Computed values

pyrite-type nickel disulfide / r²SCAN+D4 / enthalpy of formation -0.5 eV atom⁻¹ [experiment: formation enthalpy = -34 kcal/mol (298 K)]
FeBr2 (iron(II) bromide) in P-3m1, #164 / r²SCAN+rVV10 (remark: in its own antiferromagnetic order) / magnetic moment per atom 0.0 μB per atom [experiment: saturation moment per atom = 1.416 μB (in a saturating field, 4.2 K, magnetization above the metamagnetic transition at 3.15 T)]
cubic cadmium selenide in F-43m, #216 / HSEsol / mean atomic volume 28 A^3/atom [experiment: CdSe (P63mc): volume = 28.05 Å³/atom (diffraction)]
pyrochlore Ta2Sn2O7, r2SCAN-optimized structure / G0W0 and the Bethe-Salpeter equation, for the lowest exciton, which may be dark or indirect (remark: estimated for the indirect exciton, with the direct one at 2.47 eV) / calculated optical gap 2.33 eV
Ti3AlC2 in P63/mmc / MS2 / bulk elastic modulus 169 GPa [experiment: bulk modulus = 165 GPa (sound velocities)]
LaB4 in P4/mbm / r²SCAN0 / unit-cell parameter a 7.305 angstrom / unit cell dimension c 4.177 angstrom [experiment: a = 7.323, c = 4.181 Å (tetragonal)]
KZn4B3O9 in P2/c, #13 / revTPSS / enthalpy of formation -1.9 eV atom⁻¹
Na2SO3 (sodium sulfite) in P-3, #147 / AM05 / mean atomic volume 14 A^3/atom [experiment: volume = 13.10 Å³/atom (diffraction)]